Computed values

According to WC, cubic Li2NiIn (F-43m, cubic) (cell parameters taken from Li2PtIn) has a calculated bandgap energy of 0.0 eV. According to evGW0@r2SCAN, tetragonal carbon diselenide (CSe2) (P42/mnm, tetragonal) has a calculated bandgap energy of 4.8 eV. At the HSEsol level, orthorhombic Co2Pd2Cu3 (Imm2, orthorhombic) shows a calculated bandgap energy of 0.0 eV. According to LDA, CoAgAl (P3m1) has a calculated bandgap energy of 0.0 eV. At the PBEsol level, orthorhombic gallium tantalate (GaTaO4) (P21212, orthorhombic) shows a calculated bandgap energy of 2.7 eV. Measurements on GaTaO4 (P2/c) find a band gap of 4.61 eV (powder, diffuse reflectance). At the LDA level, tetragonal aluminum telluride (Al2Te3) (I41md, tetragonal) shows a calculated bandgap energy of 1.6 eV. Experiment gives Al2Te3 (phase not stated) a band gap of 2.4 eV. At the HSE06 level, tetragonal UCoGa5 (P4/mmm, tetragonal) (under biaxial strain of +1.5% in the (001) plane, other dimensions fixed) shows a calculated bandgap energy of 0.0 eV. As measured, unstrained UCoGa5 (P4/mmm) has a band gap of 0 eV (a metal, no gap). According to HSE06, tetragonal In4AsPSb2 (I-4, tetragonal) has a calculated bandgap energy of 0.5 eV. According to HSE06, Mg5PdIn2 (I4/mmm) (+1% biaxial strain in the (001) plane) has a calculated bandgap energy of 0.0 eV. According to HSE12s, Ni3In (P63/mmc) has a calculated bandgap energy of 0.0 eV. When it is measured, the band gap is 0 eV (a metal, no gap). According to HSE06+D3, tetragonal carbon disulfide (CS2) (P42/mnm, tetragonal) (at a pressure of 2 GPa) has a calculated bandgap energy of 3.4 eV. At the OFR2 level, orthorhombic NbWTa2Te8 (Pmm2, orthorhombic) shows a calculated bandgap energy of 0.0 eV. At the HSE06 level, monoclinic RbNaZnSe2 (C2/c, monoclinic) (cell parameters taken from RbNaZnS2) shows a calculated bandgap energy of 3.2 eV. At the rVV10 level, B1 lanthanum nitride (remark: doubtful: the gap is so narrow that the bands may be crossed or inverted) shows a calculated bandgap energy of 0.1 eV. According to PBEsol, tetragonal Ag2AuAl (P4/mmm, tetragonal) has a calculated bandgap energy of 0.0 eV. According to r2SCAN, Ga2GeO5 (C2/c) has a calculated bandgap energy of 2.3 eV.